[CHGNet 0.3.0 (machine-learned potential)] MoW (space group Cmmm), +0.8% (100) biaxial strain: lowest optical phonon at the zone centre (negative if imaginary) = 80.63 cm⁻¹
[r²SCAN] Si7Ge (space group P-43m): Poisson's ratio (Hill average) = 0.215, Vickers hardness (empirical estimate) = 10.06 GPa, longitudinal speed of sound in a polycrystal = 8.191 km/s, transverse speed of sound in a polycrystal = 4.936 km/s, elastic Debye temperature = 594.4 K
[LDA] CdMgTe2 (space group P3m1), uniaxial [11-20] strain of +3%: mean transverse strain = -1.096 %
[optB88-vdW] rock salt lead monotelluride (space group Fm-3m), uniaxial [001] strain of +2%: energy relative to the unstrained cell = 4.179 meV/atom, uniaxial stress, positive in tension = 1.741 GPa
[WC] Li4NCl (space group R-3m), -3% (0001) biaxial strain (remark: doubtful): hole mass (harmonic mean over directions) = 0.989 m_e
[LAK] SnTiSr2O6 (space group Fm-3m) (remark: doubtful: it includes the strain energy of another functional's geometry): formation energy = -3.03 eV per atom
[MACE-MPA-0 (machine-learned potential)] PtNiCoFe (space group P4/mmm) (remark: without LO-TO splitting): highest zone-center phonon = 239 cm⁻¹
[PET-OMat-S (machine-learned potential)] MoWCr2N4 (space group Cm), +2.4% biaxial (100) strain at constant perpendicular cell length: energy relative to the unstrained cell = 19.59 meV/atom, mean in-plane stress, positive in tension = 13.07 GPa
[PBE+U] NiMgRbF6 (space group Imma): largest spin moment on one atom = 2.330 μB
[GFN1-xTB (tight binding)] GeSi3C4 (space group P3m1), uniaxial [0001] strain of -1.5%: volume = 11.4 Å³ per atom
[PBE+D3] In5P3As2 (space group R3m): computed smallest direct gap = 0.148 eV; vs expt.: In5P3As2 (alloy, F-43m): band gap 0.93 eV (film, 4 K, photoluminescence)
[PBEsol] potassium azide (space group P4/mmm), constrained to the RbN3 lattice: lowest optical phonon at the zone centre (negative if imaginary) = 67.35 cm⁻¹, mean electronic relative permittivity = 2.340, long-wavelength refractive index (mean over directions) = 1.530, birefringence (extraordinary less ordinary index) = 0.394; vs expt.: unstrained KN3 (I4/mcm): electronic permittivity 2.3, size of the birefringence 0.14 (at 589 nm, approximate value)